Calculated properties

CdGaS₂Cl (P2/m, No. 10) / GW (G0W0 from PBEsol) / calculated band gap 1.6 eV
HfTiO4 (P4/nbm), started as P4/nbm / MACE-MPA-0+D3(BJ) (machine-learned potential) / volume 10 Å³ per atom
NaCl-type lanthanum monoarsenide, at 1 GPa / PET-OMat-S (machine-learned potential) / volume 29 Å³ per atom [experiment: LaAs (Fm-3m) at ambient pressure: volume = 29.09 Å³/atom (diffraction)]
Co5NiSi3 (Amm2) / DFT (PBEsol) / net moment 0.4 μB per atom
tin monotelluride (Fm3̄m, No. 225), on the lattice of GeTe / WC (remark: doubtful) / density of states within about 0.2 eV of the Fermi level 0.114 states/eV per atom
RhPt (R3̄m, No. 166), +3.38% shear strain between [0001] and [11-20] / WC / density of states within about 0.2 eV of the Fermi level 1.679 states/eV per atom / mean Fermi velocity 4.329 10⁵ m/s
BiAsSTe2 (R3m) / PBE+D3(BJ) / shear modulus (Hill average) 26.64 GPa / Young's modulus (Hill average) 65.78 GPa / elastic constant C11 94.81 GPa / elastic constant C12 22.09 GPa / elastic constant C13 27.00 GPa / elastic constant C33 47.44 GPa
wurtzite AlP (P63mc) / DFT (r2SCAN) / hole mass (harmonic mean over directions) 0.462 m_e
ErCd (Pm3̄m, No. 221) / DFT (PBEsol) / density of states within about 0.2 eV of the Fermi level 8.294 states/eV per atom / mean Fermi velocity 0.490 10⁵ m/s / spin polarisation near the Fermi level -92.69 % / largest spin moment on one atom 2.385 μB
Zn₂SeTe (Pm, No. 6), -2.25% biaxial strain in the (001) plane, other dimensions held / HSE06@PBE / calculated smallest direct gap 1.997 eV [experiment: unstrained ZnSe0.5Te0.5 (alloy, F-43m): band gap = 2.12 eV]
ScZnSi (P6̄m2, No. 187), on the lattice of ScAuSi / DFT (PBEsol) / density of states within about 0.4 eV of the Fermi level 0.466 states/eV per atom
Zn₅SSe₃Te (Imm2, No. 44), +0.8% biaxial strain in the (001) plane / DFT (PBE) / lattice constant a 4.117 Å / lattice constant b 4.118 Å / lattice constant c 28.46 Å / density 4.979 g/cm³ / mean distance to the nearest neighbour 2.483 Å / shortest distance from Se to its first shell of neighbours 2.491 Å